Calculated properties

- BeTi₂N₃ [P2/m, monoclinic]: r²SCAN+rVV10 E_f -1.64 eV per atom
- spinel CdCr₂Se₄ [Fd-3m, cubic], double counting: following, kelvin: 600: PBEsol+DMFT at 600 K, paramagnetic theoretical energy gap of the paramagnetic state from dynamical mean-field theory 1.1 eV, largest dynamically screened local magnetic moment along a single axis in the paramagnetic phase (DMFT) 3.3 μ_B, maximum DMFT instantaneous local moment √⟨m_z²⟩ 3.44 μ_B; vs measured: CdCr2Se4 (spinel, Fd-3m): band gap = 1.32 eV
- Rb4RhO5 [I4]: r²SCAN (remark: the magnetic order is undecided) net magnetization 0.00 Bohr magnetons per atom
- RhTeCl [C2/m, monoclinic], element: Rh: PBEsol+U+V average Hubbard interaction ⟨U⟩ by the linear-response (LR) method 6.00 eV, mean linear-response V (metal–ligand) 0.50 eV, d-projected weight at the valence-band maximum (VBM) within PBEsol+U+V 34 %
- La₃Pr₂Au₄ [P6₃/mcm, hexagonal]: r²SCAN mass density 9.56 g/cc, decomposition energy (negative if stable) 80 meV per atom, density of states at the Fermi level 0.97 per eV per atom
- Na₂BaVSe₄ [P-42₁c, tetragonal]: r²SCAN net magnetization 0.12 Bohr magnetons per atom
- Fe₂Ga [P6₃/mmc, hexagonal]: PBE net magnetization 1.46 Bohr magnetons per atom
- PbMnI₄ [P2/m, monoclinic]: r²SCAN+U+rVV10 net magnetization 0.00 Bohr magnetons per atom
- NaMnCrS₄ [Imma, orthorhombic]: PBE net magnetization 0.86 Bohr magnetons per atom
- CaIn₂Sn [P4/mmm, tetragonal]: r²SCAN net magnetization 0.00 Bohr magnetons per atom
- MgSnN2 [Pmc21]: HSE06 theoretical smallest direct gap 2.13 eV; vs measured: MgSnN2 (alloy, Fm-3m): band gap = 2.3 eV
- CsFeGeO₄ [C2, monoclinic]: r²SCAN+U atomic volume 18.9 Å^3/atom
- CaO₂ [Pnma, orthorhombic], start: HSE06: derived from G0W0 from HSE06 E_g(G0W0) − E_g(HSE06) 1.72 eV
- KHSO5·H2O [C2/c]: G0W0 from r²SCAN, before the exciton theoretical G₀W₀ quasiparticle gap (excitonic effects neglected) 9.54 eV
- K₄H₂Se [R-3m, rhombohedral]: r²SCAN+rVV10 net magnetization 0.00 Bohr magnetons per atom
- LuURh₂ [Fm-3m, cubic]: r²SCAN atomic volume 19.6 Å^3/atom
- BaRh2P4 [I4/mmm]: r²SCAN E_f -0.88 eV per atom
- CsMo3O9 [C2/m]: r²SCAN+rVV10 net magnetization 0.00 Bohr magnetons per atom
- AgRuF₇ [C2/c, monoclinic]: r²SCAN+rVV10 mass density 4.30 g/cc, decomposition energy (negative if stable) 42 meV per atom, energy of cohesion 3.51 eV per atom
- AgAuHgP₂ [Cmcm, orthorhombic]: r²SCAN+rVV10 mass density 8.98 g/cc, energy of cohesion 3.06 eV per atom, density of states at the Fermi level 0.004 per eV per atom
- Na₂WO₄ [C2/c, monoclinic]: PBE mass density 5.31 g/cc, decomposition energy (negative if stable) 80 meV per atom, energy of cohesion 5.39 eV per atom
- LiNbO₃ [P2₁/m, monoclinic]: r²SCAN+rVV10 theoretical VBM–CBM gap 3.03 eV; vs measured: LiNbO3 (trigonal, R3c): band gap = 4.0 eV
- Sr₃Sc₂O₅Cl₂ [I4mm, tetragonal]: HSE06 E_f -3.07 eV per atom
- Ba₂MnScO₅ [Pnma, orthorhombic]: r²SCAN+U E_f -3.03 eV per atom